Calculated properties

At the PBE level, substitutional tin (Sn_Bi) in bismuth-I (6.25% Sn) (remark: doubtful) shows a density of states N(E) averaged over approximately E_F ± 0.4 eV of 0.323 states/eV per atom.
According to HSE06, a (001) slab of yttrium monosulfide (about 11 Å thick) (remark: doubtful: this k-mesh is coarse for a metal) has a vacuum work function of 2.09 eV.
At the PBEsol level, a sheet of CrGaS2Br2 in Pmm2 (2 layers) shows an ionization energy of 5.84 eV.
According to revPBE+D3(BJ), Li₂Ag₂SO in Immm has a m_h* (harmonic average over directions) of 0.949 m0.
According to PBEsol, the (110) surface of CoPtNi in I4mm (5.6 Å film) has a vacuum work function of 5.23 eV.
According to PBE, a neutral Li-on-Mn antisite in Li2MnCl4 in Fmmm (28-atom cell) has a mean radial shift ⟨Δr⟩ of the defect's first neighbours (negative if inward) of 0.057 angstrom and a maximum host-atom displacement Δr_max of 0.127 angstrom.
According to PBE+D3(BJ), ordered MoSe₀.₂₅S₁.₇₅ in Cm has a calculated widest DOS gap near the Fermi level E_F of 0.755 eV and a calculated electronic gap between occupied and empty levels of 0.755 eV.
In the lab, CsNiCl3 (P63/mmc) shows a volume of 25.93 Å³/atom (100 K, diffraction). At the PBE level, CsNiCl3 in P63/mmc shows a volume per atom of 28.2 Å³ per atom.
According to PBEsol, the (010) surface of NbW₂SiGe₅ in Cm (9.3 Å film) has a vacuum work function of 4.34 eV.
At the PET-OMat-S (machine-learned potential) level, a neutral vacant aluminum site (Va_Al) in AlScInN₃ in P3m1 (24-atom cell, from the pure elements) shows a formation energy of 6.91 eV.
At the PBE+D4 level, a neutral vacant nitrogen site (Va_N) in chalcopyrite magnesium silicon nitride (32-atom cell, from the pure elements) (remark: doubtful: it includes the strain energy of another functional's geometry) shows a formation energy of 5.54 eV.
At the rev-vdW-DF2 level, a two-dimensional crystal of MoSeTe in P-3m1 (2 layers) shows an ionization energy of 4.42 eV.